Simulation summary

B2Al3NP4 (R3m, No. 160) | hybrid DFT (HSE06) | calculated minimum direct band gap 0.785 eV
C10H12O8 (P-1, No. 2) | rVV10 | calculated minimum direct band gap 2.876 eV
HAlSeO5 (C2/c, No. 15) | hybrid DFT (HSE06) | calculated minimum direct band gap 5.536 eV
ScGe2InTe5 (P3m1, No. 156), on the lattice of ScGe2BiTe5 | MN12-SX | calculated minimum direct band gap 1.047 eV
H8TiN2F6 (P-3m1, No. 164) | r2SCAN+D3(BJ) | calculated minimum direct band gap 5.475 eV
HfBi2N2S2 (I4/mmm, No. 139) | hybrid DFT (HSE06) | calculated minimum direct band gap 0.538 eV
chalcopyrite copper aluminum disulfide | hybrid DFT (HSE06) | calculated minimum direct band gap 3.195 eV; vs lab value: band gap 3.45 eV
Cl (Cmce), +0.75% uniaxial strain along [100] | MGGAC | calculated minimum direct band gap 3.635 eV
Mo2W2S5Te3 (P3m1, No. 156) | PBE0-1/3 | calculated minimum direct band gap 2.166 eV
C8H6S2 (P2_1/c, No. 14) | HSE06+D3 | calculated minimum direct band gap 3.587 eV
Cu2GeSSe2 (Cmc2_1, No. 36) | r2SCAN0 | calculated minimum direct band gap 1.981 eV
Bi4P2Se3 (P-3m1, No. 164), on the lattice of Bi4As2Se3 | HSE12 | calculated minimum direct band gap 0.962 eV
PbBa2Te3 (P-3m1, No. 164), +1% biaxial strain in the (0001) plane | hybrid DFT (HSE06) | calculated minimum direct band gap 2.224 eV | reciprocal of the direction-averaged inverse hole effective mass 0.589 m_e | E_strain 1.097 meV/atom | average in-plane stress (tensile positive) 0.461 GPa
monoclinic germanium arsenide | hybrid DFT (HSE06) | calculated minimum direct band gap 0.908 eV; vs lab value: band gap 0.8 eV (monoclinic layered, single crystal, 77 K, scanning tunnelling spectroscopy)
Al6GaP2As5 (Imm2, No. 44) | SG4 | calculated minimum direct band gap 1.250 eV
AgTl3H4 (Imm2, No. 44), on the lattice of Cs3AgH4 | N12-SX | calculated minimum direct band gap 2.059 eV | reciprocal of the direction-averaged inverse hole effective mass 0.542 m_e
TaLaBa2O6 (R-3, No. 148), +1.5% uniaxial strain along [1-100], other dimensions held | RS-DDH | calculated minimum direct band gap 5.608 eV
Ac2SiI2 (P-3m1, No. 164) | TASK | calculated minimum direct band gap 1.085 eV
wurtzite zinc telluride (P6_3mc, No. 186), -2% uniaxial strain along [11-20] | hybrid DFT (HSE06) | calculated minimum direct band gap 2.116 eV | reciprocal of the direction-averaged inverse hole effective mass 0.294 m_e | E_strain 2.221 meV/atom | uniaxial stress (tension positive) -1.353 GPa; vs lab value: ZnTe (P63mc): band gap 2.3 eV (nanostructure, micro-photoluminescence of single nanowires at room temperature); unstrained ZnTe (F-43m): hole mass 0.68 m_e
černýite (copper cadmium tin sulfide), +1% uniaxial strain along [100], other dimensions held | r2SCANh | calculated minimum direct band gap 1.012 eV; vs lab value: unstrained Cu2CdSnS4 (tetragonal, I-42m): band gap 1.39 eV
KYbBr3 (Pm-3m), +0.75% biaxial strain in the (111) plane | r2SCAN+SOC (remark: 4f levels left out) | calculated minimum direct band gap 4.685 eV
C13H10N4O5 (C2, No. 5), -1.5% biaxial strain in the (010) plane | HSE06+D3 | calculated minimum direct band gap 3.032 eV | E_strain 0.779 meV/atom | average in-plane stress (tensile positive) -0.507 GPa
C2H4S2 (Pna21), at 4.5 GPa | HISS | calculated minimum direct band gap 3.522 eV
Sr4PbS5 (I4/mmm) | hybrid DFT (HSE06) | calculated minimum direct band gap 1.980 eV